Calculations on Li2ScTlS2Se2 (space group P1) with r²SCAN yield a ΔHf of -1.2 eV per atom.
With PBEsol, we obtain for Ga₂STe₂ (space group Cc, no. 9) a Debye temperature ΘD from the average sound velocity of 205.1 K.
With PBEsol, we obtain for SrCa5P3At3 (space group Cm) a hole effective mass (harmonic mean over directions) of 0.514 m_0, a GH of 21.45 GPa, a VRH Young's modulus of 53.41 GPa, a maximum phonon frequency at Γ (simulation cell) of 265.2 cm^-1, a ΔE_mix vs. R-3m Sr₂PAt and R-3m Ca₂PAt of 3.776 meV per atom and a VRH Poisson's ratio of 0.245.
Calculations on NiCo₇Ti₄ (space group P2/m, no. 10) (at 20 GPa) with PBEsol+DMFT yield a theoretical electronic band gap of 0.0 eV.
With r²SCAN, we obtain for NiAs-type ScTe (space group P63/mmc) (remark: doubtful) a Fermi velocity averaged over the Fermi surface of 2.994 10⁵ m/s.
When unstrained AlRu (Pm-3m) is measured, the volume is 13.39 Å³/atom (diffraction). With HSE06, we obtain for B2 AlRu (space group Pm-3m, no. 221) (-4.5% uniaxial strain along [111]) a volume per atom of 13 Å3/atom.
Calculations on TaNbAs2O10 (space group Amm2) with HSE06 (remark: doubtful) yield an electron effective mass m* of 2.17 m_0.
Calculations on Ga₂PdLaSi (space group Imm2, no. 44) with PBEsol (remark: without LO-TO splitting) yield a highest phonon wavenumber at q = 0 (without LO–TO splitting) of 336 cm^-1.